Simulation summary

Within PET-OMat-S (machine-learned potential), Zr3NiGe2Si2 [Pmm2] (under an applied pressure of 15 GPa) is found to have a volume of 15.7 Å³/atom.

Ca2MnBiO6 [C2/m] (uniaxially strained by -1.6% along [010]) was studied in r2SCAN meta-GGA, where its longest distance from O to its first shell of neighbours equals 1.950 Å and its mean transverse strain equals 0.409 %.

CrPt7 [I4/mmm] (under uniaxial strain of +3% in the [001] direction, other dimensions fixed) was studied in r2SCAN meta-GGA, where its density of states within about 0.2 eV of the Fermi level equals 1.381 states/eV per atom, its spin polarisation near the Fermi level equals 34.46 %, its largest spin moment on one atom equals 3.212 μB and its uniaxial stress, positive in tension equals 9.044 GPa.

La2W2C3 [C2/m] was studied in HSE06 hybrid DFT, where its density of states within about 0.2 eV of the Fermi level equals 0.238 states/eV per atom.

uranium(V,VI) oxide (U3O8) [P-31m] (applied [1-100]–[11-20] shear of +3.6%) was studied in DFT (PBEsol) (remark: doubtful), where its density of states within about 0.4 eV of the Fermi level equals 1.005 states/eV per atom and its spin polarisation near the Fermi level equals 62.65 %.

Within r2SCAN meta-GGA, silver orthovanadate (Ag3VO4) [P-43m] is found to have a volume of 15.2 Å³/atom. Measurements on Ag3VO4 (C2/c) find a volume of 14.58 Å³/atom (100 K, diffraction).

Within DFT (PBEsol), InCr4NiSe8 [F-43m] (under uniaxial strain of +2.25% in the [001] direction, other dimensions fixed) (remark: doubtful) is found to have a magnetic moment of 0.78 μB/atom.

Within r2SCAN+rVV10, PbSn2Se3 [Immm] (biaxially strained by +2.25% in the (001) plane) is found to have a volume of 28.3 Å³/atom.

Within r2SCAN meta-GGA, Al5GaP5As [Pmm2] is found to have an electron effective mass of 0.32 m_e.

Within DFT (PBEsol), BaSrAgP [F-43m] is found to have a formation energy of -0.64 eV/atom.

Within MS1, MgZr4Co5 [P4/mmm] is found to have a spin polarisation near the Fermi level of 27.44 %.

MoIn2SbO8 [Cmmm] was studied in PET-OMat-S (machine-learned potential), where its lowest optical phonon at the zone centre (negative if imaginary) equals 47.51 cm⁻¹.